## Hg2SSe (space group P-4m2)
PET-OMat-S+D3(BJ) (machine-learned potential) results
cell volume per atom: 27.7 Å^3/atom

## AuCuSn₂ (space group Pmma), uniaxial strain ε = -3% along [010]
PBE+rVV10L results
density of states within about 0.2 eV of the Fermi energy: 0.366 states/eV per atom

## Sr₂PtSeO₆ (space group C2/m)
DFT-PBEsol results
Voigt–Reuss–Hill shear modulus: 30.55 GPa
Young's modulus (Voigt–Reuss–Hill average): 79.15 GPa
Poisson's ratio (Hill): 0.295
longitudinal wave speed cL in a polycrystal: 4.150 km/s
S-wave velocity of the polycrystalline material: 2.237 km/s

## Hf₂VN₃ (space group I4/mmm)
DFT-PBEsol results
cell volume per atom: 10.6 Å^3/atom

## Sn₃GeSSe₇, atomically thin sheet
DFT-PBEsol results
remark: doubtful
ionization energy: 5.90 eV

## wurtzite zinc sulphide
DFT-PBEsol results
theoretical lowest direct band-gap energy E_dir: 2.145 eV
measured: band gap = 3.91 eV (2H, 2 K, gap at Gamma)

## 3R-molybdenum disulphide, +2.25% shear, axes [0001] and [11-20]
vdW-DF-cx results
remark: doubtful: the differences between the cells may be largely numerical noise or rounding
hole effective mass (harmonic mean over directions): 0.689 m₀
measured: unstrained MoS2 (2H, P63/mmc): hole mass = 0.8 m_e (in the basal plane, 20 K, ARPES)

## HfPdSe₄ (space group P2/m)
r2SCAN+rVV10 results
density of states within about 0.2 eV of the Fermi energy: 0.187 states/eV per atom

## Pb₂Sn₄Se₃Te₃ (space group P2/m), -1.2% isotropic strain within the (001) plane
DFT (LDA) results
cell volume per atom: 28.1 Å^3/atom

## Hf2Sn2PtS10 (space group P3m1), on the lattice of Hf2Sn2PtSe10
rev-vdW-DF2 results
theoretical lowest direct band-gap energy E_dir: 1.216 eV

## YScInN₃ (space group Imm2), in the YScGaN₃ lattice
WC results
hole effective mass (harmonic mean over directions): 0.542 m₀

## TaWMoP₃ (space group Amm2)
rVV10 results
formation energy from the elements: -0.55 eV per atom